At the DFT (PBEsol) level, IrAlSi (iridium aluminum silicide) [F-43m] (wavelength: 633, thickness: 10) shows a CIE b* of 0.00, a chroma of 21, a solar absorptivity of a planar surface of 31 %, a visible light transmittance of a film 10 nm thick of 51 %, a hyperbolic window width ΔE of 0.00 eV and an absolute reflectance anisotropy between polarizations at 633 nm of 0 points.
According to r2SCAN meta-GGA, Li2CrO4 [R-3] has a volume per atom of 12 Å³ per atom. In experiments on it, the volume is 12.68 Å³/atom (diffraction).
At the r²SCAN+D4 level, Si6IBr2 [C2/m] shows a formation energy from the elements of -0.3 eV/atom.
According to r²SCAN+rVV10, KLiAu2I4 [I222] has a magnetic moment per atom of 0.0 μB per atom.
At the HSE06 hybrid DFT level, Te2Cl [Cmcm] shows a theoretical bandgap of 0.4 eV.
According to r²SCAN+rVV10, CaBaNH [P63mc] has a formation energy from the elements of -0.8 eV/atom.
At the r²SCAN+rVV10 level, the Ba-Ca-Bi compound BaCa2Bi2 [P-3m1] shows a magnetic moment per atom of 0.0 μB per atom.
According to DFT (PBEsol), MgZr2RuH4 [P4/mmm] has a theoretical bandgap of 0.0 eV.